Simulation summary

(11-20)-oriented La2AgIn3 surface (space group #156), 9.8-Å-thick slab
functional: PBEsol
density of states within about 0.2 eV of the Fermi level: 0.821 states/eV per atom

AlMgZnSbO6 (space group #146)
functional: SevenNet-l3i5+D3(BJ) (machine-learned potential)
elastic Debye temperature: 643.3 K

Ti5Cr (space group #65)
functional: SG4
density of states within about 0.2 eV of the Fermi level: 1.285 states/eV per atom

ilmenite cadmium metastannate (space group #148), substitutional zinc on the cadmium site (ZnCd), 1 of 8 replaced
functional: PET-OMat-S (machine-learned potential)
substitution energy: -0.18 eV

ordered Hf0.5Ti0.5Au5Zn4 (space group #139)
functional: PBEsol
remark: doubtful: two programs disagree under PBEsol
largest spin moment on one atom: 0.749 μB

Ag9In2Bi (space group #123), neutral indium interstitial (In_i), relative to the pure elements, supercell of 24 atoms
functional: mBEEF
remark: doubtful: it includes the strain energy of another functional's geometry
defect formation energy: 1.86 eV

Mg2Cu (space group Fddd), (010) surface, 4.5 Å film
functional: r2SCAN
density of states within about 0.2 eV of the Fermi level: 0.484 states/eV per atom

TaWGeSi3 (space group P4mm), V substituting for W, 1 in 4
functional: r2SCAN
substitution energy: -0.36 eV

Sc3Cu4Si4 (space group #12)
functional: HSEsol
density of states within about 0.4 eV of the Fermi level: 0.177 states/eV per atom

CoCu2Al4 (space group R-3m), neutral Cu vacancy, 28-atom cell
functional: PBEsol
density of states within about 0.4 eV of the Fermi level: 0.493 states/eV per atom
spin polarisation near the Fermi level: -13.21 %
net spin moment of the cell: 2.216 μB
largest spin moment on one atom: 0.631 μB

Zr2WVC4 (space group R3m), (11-20) surface, 4.7 Å film
functional: HSE06
density of states within about 0.2 eV of the Fermi level: 0.306 states/eV per atom

La2Cu2O5 (space group #55), substitutional arsenic on the copper site (AsCu), 1 of 8 replaced
functional: r2SCAN+SOC
remark: doubtful: it includes the strain energy of another functional's geometry
substitution energy: -0.17 eV

ZrNi4Ga (space group F-43m), Pb substituting for Ga, 1 in 4
functional: r2SCAN+SOC
density of states within about 0.4 eV of the Fermi level: 0.812 states/eV per atom

HfZrTaSe6 (space group #156), substitutional bismuth on the tantalum site (BiTa), 1 of 4 replaced
functional: rVV10
density of states within about 0.4 eV of the Fermi level: 0.240 states/eV per atom

Cs2PoCl2Br4 (space group I4/mmm)
functional: r2SCANh
computed widest gap near the Fermi level: 3.681 eV
computed gap between filled and empty levels: 3.681 eV

L12 TiCo3 (space group Pm-3m)
functional: EAM (force field)
volume: 12.6 Å³/atom
observed: volume = 11.38 Å³/atom (diffraction)

scandium thiophosphate (ScPS4), substitutional tin on the scandium site (SnSc) in a sheet, 1 of 6 replaced
functional: PBEsol
electron affinity: 5.55 eV

Ti3WGeSi7 (space group #3), neutral silicon vacancy (VSi) (site 6 of 7), relative to the pure elements, supercell of 36 atoms
functional: PBEsol
defect formation energy: 2.54 eV

Na2NiVF7 (space group #74), neutral fluorine vacancy (Vac_F) (next to 1 V), simulation box of 44 atoms
functional: r2SCAN
remark: not the ground state
largest shift of a host atom: 0.397 Å

MgMnBr6 (space group #2)
functional: HSE06
largest spin moment on one atom: 3.676 μB

MgIn2Ga2 (space group P4/mbm)
functional: BEEF-vdW
density of states within about 0.2 eV of the Fermi level: 0.507 states/eV per atom

ordered In0.25Ga0.75Se0.5S0.5 (space group #164), substitutional germanium on the gallium site (GeGa) (next to 1 Ga and 3 Se), 1 of 18 replaced
functional: HSE06+D3(BJ)
remark: doubtful
computed widest gap near the Fermi level: 1.001 eV
net spin moment of the cell: 1 μB

Y2ZnAl3 (space group #69), neutral yttrium vacancy (VY) (next to 8 Al, 2 Y and 4 Zn), simulation box of 36 atoms
functional: HSE06
density of states within about 0.4 eV of the Fermi level: 0.386 states/eV per atom

AuGa2, (111) slab, thickness ≈ 10 Å, Sb substituted for the outermost Ga
functional: LDA
work function: 4.41 eV